Calculated properties

- tetragonal GeHfSe₄ (I4₁/a), +1.2% uniaxial strain along [100]: SevenNet-0 (machine-learned potential) cell volume per atom 23.3 Å^3/atom
- trigonal CaCl₆CsLa (P312): LDA (remark: doubtful: it relaxed to a cell whose proportions differ from the given one's by over 8%) cell volume per atom 33.7 Å^3/atom
- tetragonal Ag₂MgS₄Sn (P4̄2m): r²SCAN cell volume per atom 23.9 Å^3/atom
- tetragonal Ga₂LaZr₂ (I4/mmm): r²SCAN cell volume per atom 23.8 Å^3/atom
- monoclinic BrGaS (C2/m): BEEF-vdW cell volume per atom 30.6 Å^3/atom
- CdZnSeTe (I212121), at 6 GPa: HSE06 cell volume per atom 26.2 Å^3/atom
- trigonal At₃CsRb₂ (P3̄m1): r²SCAN cell volume per atom 57.1 Å^3/atom
- tetragonal Ge₂Ta (I4/mmm): rev-vdW-DF2 cell volume per atom 16.2 Å^3/atom; vs lab value: Ge2Ta (P6222): volume = 15.79 Å³/atom (diffraction)
- InGa4As5 (I-4): PBEsol cell volume per atom 23.7 Å^3/atom
- monoclinic Cs₂S₃Si (C2/m): r²SCAN cell volume per atom 33.7 Å^3/atom
- trigonal CdMgO₃Zn (P3̄m1): r²SCAN+rVV10 cell volume per atom 10.6 Å^3/atom
- CdZn4SeTe4 (R3m), +2.4% biaxial strain in the (10-10) plane: HISS cell volume per atom 29.3 Å^3/atom
- Hf2ZrCN2 (I4/mmm): PET-OMAD-S (machine-learned potential) cell volume per atom 11.8 Å^3/atom
- tetragonal As₂CaSn (I4̄2d): PET-OMat-S (machine-learned potential) cell volume per atom 30.9 Å^3/atom
- Y2HfInN (P4/mmm): TM cell volume per atom 20.4 Å^3/atom
- orthorhombic GeK₄Sb₄Si (I222): AM05 cell volume per atom 36.8 Å^3/atom